potassium platinum fluoride (K2PtF4) [I4/mmm, no. 139], on the lattice of K2NiF4
functional: LDA
calculated band gap Eg: 0.0 eV

Sn3Ge5S4Se4, sheet
functional: PBEsol
calculated band gap Eg: 0.6 eV

ordered PbS0.5Se0.5 [P-4m2, no. 115]
functional: PBEsol+SOC
calculated band gap Eg: 0.2 eV
measured: PbS0.5Se0.5 (alloy, Fm-3m): band gap 0.33 eV (300 K)

calcium silicon nitride (CaSiN2) [P-6m2, no. 187]
functional: rev-vdW-DF2
calculated band gap Eg: 0.0 eV
measured: CaSiN2 (orthorhombic, Pbca): optical gap 4.16 eV (approximate value, diffuse reflection spectrum)

aluminum gallium oxide (AlGaO3) [R-3, no. 148]
functional: PBEsol
calculated band gap Eg: 4.0 eV
measured: AlGaO3 (alloy, R-3c): band gap 6.45 eV (film, XPS energy-loss onset)

ordered Ba0.5Ca0.5TiO3 [P4mm, no. 99], -3% biaxial strain in the (001) plane
functional: GW (G0W0@PBE)
calculated band gap Eg: 3.5 eV

ZrOSe [P4/nmm]
functional: RPBE
calculated band gap Eg: 0.7 eV

barium zirconium lead oxide (Ba3ZrPb2O9) [P-3m1, no. 164]
functional: PBEsol
remark: doubtful
calculated band gap Eg: 1.1 eV